First-principles data

compound; space group; method; calculated minimum direct band gap [eV]; observed
ordered Hg0.5Cd0.5S; No. 122; HSE06 hybrid DFT; 1.25; -
Ga2GeN4Zn; No. 36; r2SCAN meta-GGA; 2.02; Ga2GeN4Zn (alloy, P63mc): band gap = 3.02 eV